crystal; symmetry; case; method; remark; volume [Å³ per atom]; measured
Au3InSb2; Cmcm; +2% uniaxial strain parallel to [100]; DFT-PBEsol; -; 22.8; -
In4AsSb3; I-42m; -; LAK; -; 35.5; -
Y4Si5Ge; C2/m; -1% uniaxial strain parallel to [001]; DFT-PBEsol; -; 19.5; -
Cr4RuIr4; Imm2; -; DFT (r2SCAN); -; 13.0; -
Pb3CdSSe3; Cm; -; DFT (r2SCAN); -; 27.1; -
cubic perovskite BaNbO3; Pm-3m; under 12 GPa pressure; SCAN; -; 13.2; BaNbO3 (Pm-3m) at ambient pressure: volume = 13.18 Å³/atom (diffraction)
Au2SnSb; P4/mmm; -0.8% uniaxial strain along [110]; DFT-PBEsol; -; 22.4; -
RhBiSe; P213; -; DFT (r2SCAN); -; 21.3; -
MgCd2ZnTe4; R3m; ordered R3m structure with 10% unlike-atom pairs; hybrid DFT (HSE06); -; 33.3; -
KRuO3; P21/c; +1% biaxial strain in the (001) plane; DFT (r2SCAN); -; 19.5; -
TiTa3Co8; P3m1; -; PET-OMat-S (machine-learned potential); -; 12.5; -
LaIrNbO6; P-31c; -; DFT (r2SCAN); -; 13.9; -
TiAuAl; P6_3/mmc; ε_biax = -1.5% in the (10-10) plane; DFT (r2SCAN); -; 15.9; -
TaP; I4_1md; +0.8% uniaxial strain parallel to [110]; LAK; -; 16.2; -
C2As2F12N2Te4; P2_1/c; -; r2SCAN+D3(BJ); -; 18.4; -
Ti3Ni4Ge4; Immm; at 6 GPa; PET-OMat-S (machine-learned potential); -; 13.5; -
Ba2MnGa2O6; R-3m; -; r2SCAN+rVV10; -; 14.4; -
C6H6IP; P2_1/m; -2.4% uniaxial strain parallel to [010]; HSE06+D3; -; 13.8; -
Pd3Si4; C2/m; +1% biaxial strain in the (100) plane; DFT-PBEsol; -; 15.6; -
Ti3Sn; Pm-3m; -; MS2; -; 17.7; -
PtAg3; Pm-3m; under 12 GPa pressure; PET-OMat-S (machine-learned potential); -; 15.7; -
Hf4NbCN4; R3m; -; DFT (r2SCAN); -; 11.5; -
InAlPSb; P-4m2; -; mBEEF; -; 27.2; -
RuAu6Al; P4/mmm; -; MACE-MPA-0 (machine-learned potential); doubtful: it relaxed to a cell whose proportions differ from the given one's by over 8%; 17.1; -